Benchmark for KTi(SO4)2·H2O (P21/m)

Volume: calculated: r2SCAN+U 12.02 Å³/atom | measured: 11.88 Å³/atom (150 K, diffraction)